Computed values

When YPd2O4 (I41/a) is calculated with DFT (r2SCAN), the volumetric mass density is 7.35 g/cc, the ΔE vs. competing phases is -20 meV atom⁻¹, the E_coh is 5.19 eV per atom and the density of states at the Fermi energy is 0.34 per eV per atom.

We ran at 0 K, r²SCAN on AgCdAlTe3 (I-42d) and found that its maximum rij^S is 5.43 pm/V, its constant-strain EO figure of merit n³r in the most favorable direction is 113.14 pm/V and its largest clamped electro-optic figure of merit n³r/ε with ε along the field is 11.21 pm/V.

We ran DFT (r2SCAN) on LaCuTeS (P21/c) and found that its phonon thermal conductivity κph in the direction where it is highest, from the Boltzmann equation with r2SCAN at 300 K is 2.23 W/mK.

We ran DFT (r2SCAN) on a (001) slab of Sr2Nb2O7 (P-1) and found that its specific surface energy is 0.72 J m-2.

We ran DFT (r2SCAN) on CuMn2S4 (Fd-3m) and found that its modulus of rigidity (G) is 32 GPa and its Young's modulus of elasticity is 85 GPa.

When ThRhSb (F-43m) is calculated with DFT (r2SCAN), the lattice contribution to the thermal conductivity along a at 300 K (Boltzmann transport, r2SCAN functional) is 3.80 W/mK, the lattice contribution to the thermal conductivity along b at 300 K (Boltzmann transport, r2SCAN meta-GGA) is 3.80 W/mK, the lattice thermal conductivity κL in the c direction at 300 K from the phonon BTE with the r2SCAN functional is 3.80 W/mK, the thermal-conductivity-weighted median phonon mean free path at 300 K from r2SCAN BTE calculations is 17.8 nm, the r2SCAN-BTE orientationally averaged lattice thermal conductivity at 300 K in the isotopically pure limit is 3.80 W/mK and the 4-phonon to total scattering rate ratio for heat-carrying modes (phonon BTE, r2SCAN, 300 K) is 13.5 %.

We ran self-consistent phonons (a learned potential corrected by r²SCAN, on DFT's structure as the potential relaxed it when warm) on ScZrAs2 (I41/amd) (temperature: 300) and found that its static ω_min in the supercell (SCPH, r2SCAN-corrected ML potential, T = 300 K) is 39 1/cm, its lowest cell-doubling ω_static (SCPH, 300 K, r2SCAN-corrected MLP) is 71 1/cm, its static SCPH frequency of the lowest zone-center optical mode at 300 K using an r2SCAN-corrected MLIP is 98 1/cm, its lattice anharmonicity σ for thermal plus zero-point displacements at 300 K by SCPH with an r2SCAN-corrected machine-learning force field is 0.18, its volume at 300 K from SCPH with an r2SCAN-corrected machine-learned potential is 20.52 Å3/atom and its vibrational free energy at 300 K from SCPH with an r2SCAN-corrected potential is -14.5 meV atom⁻¹.

We ran DFT (r2SCAN) on Cu2MgSiSeS3 (Pmn21) and found that its volumetric mass density is 3.79 g/cc, its ΔE vs. competing phases is 12 meV atom⁻¹ and its E_coh is 3.99 eV per atom.

When Pd3Pb2Sb (Cmc21) is calculated with r²SCAN+rVV10, the atomic volume is 21.1 Å3/atom.

We ran HSE06 with spin-orbit coupling on stannite Cu2HgGeTe4 and found that its single-axis share of the spin texture at the conduction band minimum in HSE06 is 50 %, its overall single-axis fraction of the CBM spin texture (HSE06) is 50 %, its HSE06 VBM valley splitting is 0.000 meV and its difference between the minimum direct gap and the fundamental gap (HSE06+SOC) is 0.00 eV.

We ran r²SCAN+U on CuCdVO4 (Cmcm) and found that its formation energy per atom is -1.74 eV per atom.

We ran Boltzmann equation in r²SCAN, with Hg's mass set to 112.4 on Cu2HgGeSe2S2 (C2) (temperature: 300, mass of: Hg, mass: 112.4) and found that its average phonon linewidth-to-frequency ratio at 300 K from the r2SCAN Boltzmann transport equation with the mass of one element modified is 3.93 %, its wave-like tunneling fraction of the lattice thermal conductivity at 300 K from the Boltzmann transport equation in r2SCAN with the mass of one element altered is 5.55 %, its relative weight of four-phonon processes in the scattering of heat-conducting phonons at 300 K after changing the mass of one atomic species (r2SCAN Boltzmann transport) is 25.5 % and its phonon MFP at 50% κL accumulation at 300 K from the r2SCAN BTE with the atomic mass of one element modified is 69.9 nm.

When FeCo8 (I4/mmm) is calculated with Meep, on r²SCAN, the contrast of the reticle's dense line/space pattern is 94.5 % and the mask-induced best-focus difference between two pitches is 10.7 nm.

When K3SrNb4O12 (Im-3m) is calculated with DFT (r2SCAN), the modulus of rigidity (G) is 119 GPa and the Young's modulus of elasticity is 296 GPa.

We ran hybrid DFT (HSE06) on ordered MgSiAs0.5P1.5 (C2) and found that its theoretical Eg^dir is 1.93 eV.

We ran HSE06, with r²SCAN's spin-orbit correction on ZrSnSe4 (Imm2) and found that its theoretical photodiode band gap is 0.82 eV.

We ran r²SCAN+U on LiMnTiO4 (Imma) and found that its atomic volume is 10.6 Å3/atom.

We ran r²SCAN+rVV10 on In3Se2S2 (C2/m) and found that its volumetric mass density is 5.71 g/cc, its ΔE vs. competing phases is 33 meV atom⁻¹, its E_coh is 3.45 eV per atom and its density of states at the Fermi energy is 0.17 per eV per atom.

We ran r²SCAN+rVV10 on MgPdAl (Pnma) and found that its modulus of rigidity (G) is 33 GPa and its Young's modulus of elasticity is 89 GPa.

When LaHo3S6 (P21/m) is calculated with Boltzmann equation in r²SCAN, the fractional contribution of intermode tunnelling to κph at T = 300 K from the phonon Boltzmann equation in r2SCAN is 6.09 %, the lattice thermal conductivity anisotropy ratio κ_max/κ_min at 300 K (BTE, r2SCAN) is 1.67, the smallest eigenvalue of the κL tensor at 300 K (r2SCAN-BTE) is 2.57 W/mK, the average relative linewidth ⟨Γ/ω⟩ at 300 K from the r2SCAN phonon Boltzmann equation is 1.72 %, the κl,avg (300 K, phonon BTE, r2SCAN) is 3.46 W/mK and the isotropically averaged lattice contribution to the thermal conductivity for a crystallite size of 20 nm at 300 K (DFT, r2SCAN) is 1.44 W/mK.

We ran Ziman's formula (on r²SCAN's electron-phonon coupling, with PBEsol's spin-orbit correction) on WSi (P4/nmm) and found that its relative increase in electron-phonon resistivity with temperature at 300 K in r²SCAN (spin-orbit correction included, if any) is 0.392 % per K.

When the (30-1) surface of Mg2Sn2AsP3 (C2) is calculated with r²SCAN+rVV10, the specific surface energy is 0.89 J m-2.

When chalcopyrite ZnGeP2 (I-42d) is calculated with r²SCAN+rVV10, the lattice contribution to the thermal conductivity along a at 300 K (Boltzmann transport, r2SCAN functional) is 44.03 W/mK, the lattice contribution to the thermal conductivity along b at 300 K (Boltzmann transport, r2SCAN meta-GGA) is 44.03 W/mK, the lattice thermal conductivity κL in the c direction at 300 K from the phonon BTE with the r2SCAN functional is 42.58 W/mK, the thermal-conductivity-weighted median phonon mean free path at 300 K from r2SCAN BTE calculations is 494.7 nm, the r2SCAN-BTE orientationally averaged lattice thermal conductivity at 300 K in the isotopically pure limit is 47.69 W/mK and the 4-phonon to total scattering rate ratio for heat-carrying modes (phonon BTE, r2SCAN, 300 K) is 9.4 %. When ZnGeP2 (I-42d) is measured, the thermal conductivity is 35 W/(m K) (single crystal, in the basal plane) and the thermal conductivity is 36 W/(m K) (along c, 300 K).

We ran revTPSS on Ta3Ru4Cu (Pmmm) and found that its formation energy per atom is -0.29 eV per atom.